Formula  Space group  Functional  Remark  E_f [eV per atom]  lab value
C4TaTi2W  P2/m  PET-OMat-S (machine-learned potential)  -  -0.64  -
BaSi  Pnma  BLYP  doubtful: it includes the strain energy of another functional's geometry  -0.39  BaSi (Cmcm): formation enthalpy -100.2 kJ/mol (powder, Knudsen effusion vapour pressures)
AlSn3Sr  I4mm  r2SCAN  -  -0.26  -
AuBaCaP  F-43m  PET-OMAD-S (machine-learned potential)  -  -0.83  -
Ag2CdGeS2Se2  Fmm2  SevenNet-l3i5 (machine-learned potential)  -  -0.32  -
RbK2H2F  I4/mmm  PBEsol  -  -1.03  -
AuHfIn  Cmcm  r2SCAN  -  -0.39  -
β-Cu2HgI4  I-42m  SevenNet-l3i5 (machine-learned potential)  -  -0.34  -